First-principles data

Pb4Sn3S7 [R3m, #160] was studied in DFT (PBEsol), where its formation energy equals -0.52 eV/atom.
HfZrZn4 [Immm, #71] was studied in OFR2 (remark: doubtful: it includes the strain energy of another functional's geometry), where its formation energy equals -0.29 eV/atom.
Within r2SCAN meta-GGA, Mg2Sc2RhAg3 [I4/mmm, #139] is found to have a formation energy of -0.40 eV/atom.
Within r2SCAN meta-GGA, Hf8AlGa3N4 [R-3m] is found to have a formation energy of -1.20 eV/atom.
Within DFT-LDA, HfGeO4 [I41/amd, #141] (remark: doubtful: it includes the strain energy of another functional's geometry) is found to have a formation energy of -2.99 eV/atom.
Within r2SCAN meta-GGA, Bi6O8ICl [I4/mmm, #139] is found to have a formation energy of -1.32 eV/atom.
Within PET-OMat-S (machine-learned potential), Cr4BC [Fdd2, #43] is found to have a formation energy of -0.20 eV/atom.
Within MACE-MPA-0 (machine-learned potential), Co5IrCu2Al6 [Pm, #6] is found to have a formation energy of -0.10 eV/atom.
Ba3La4O9 [R3, #146] was studied in WC (remark: doubtful: it includes the strain energy of another functional's geometry), where its formation energy equals -3.21 eV/atom.
Within HSE06 hybrid DFT, BaCaRh6Ge4 [P6/mmm, #191] is found to have a formation energy of -0.87 eV/atom.
Within PET-OMAD-S (machine-learned potential), TiPtGe2 [Pmc21, #26] (remark: doubtful: it relaxed to a cell whose proportions differ from the given one's by over 8%) is found to have a formation energy of -0.52 eV/atom.
Within MS0, Na3Ba3AsSb2 [P-62m, #189] is found to have a formation energy of -0.94 eV/atom.
Within rMS-RPBEl, Ba3Ca3As2P4 [P-62m] (remark: doubtful: it includes the strain energy of another functional's geometry) is found to have a formation energy of -1.09 eV/atom.
SiSTe [P21/c, #14] was studied in LAK (remark: doubtful: it includes the strain energy of another functional's geometry), where its formation energy equals -0.40 eV/atom.
Within r2SCAN meta-GGA, AlIn4As2Sb3 [Cm] is found to have a formation energy of -0.30 eV/atom.
Within HSE06 hybrid DFT, Sc2Ir3Zn [P-3m1, #164] (remark: doubtful: it includes the strain energy of another functional's geometry) is found to have a formation energy of -0.93 eV/atom.
Within r2SCAN meta-GGA, Cd3Zn3S2Te2Se2 [Pm] is found to have a formation energy of -0.70 eV/atom.
Within DFT (PBEsol), Nb4Cr4Sn [Imm2] is found to have a formation energy of 0.10 eV/atom.
Ba3Sr3Ir3Al2Ga [Cm] was studied in optB86b-vdW (remark: doubtful: it includes the strain energy of another functional's geometry), where its formation energy equals -0.43 eV/atom.
Within r2SCAN+D3(BJ)-ATM, As2O3 [P21, #4] is found to have a formation energy of -1.28 eV/atom. In experiments on As2O3 (phase not stated), the formation enthalpy is -155 kcal/mol (298 K).
Cu3AgPb2Te6 [P1, #1] was studied in HSE06 hybrid DFT (remark: doubtful: it includes the strain energy of another functional's geometry), where its formation energy equals -0.15 eV/atom.
Sn3GeRuP4 [P1] was studied in DFT-LDA (remark: doubtful: it includes the strain energy of another functional's geometry), where its formation energy equals -0.14 eV/atom.
Ta5Ga3 [I4/mcm, #140] was studied in r2SCAN+SOC (remark: doubtful: it includes the strain energy of another functional's geometry), where its formation energy equals -0.33 eV/atom. In the lab, it shows a formation enthalpy of -226.4 kJ/mol (powder, direct synthesis calorimetry at 1373 K).
Within r2SCAN meta-GGA, Mn2Pd3AgAu5 [Cm, #8] is found to have a formation energy of -0.28 eV/atom.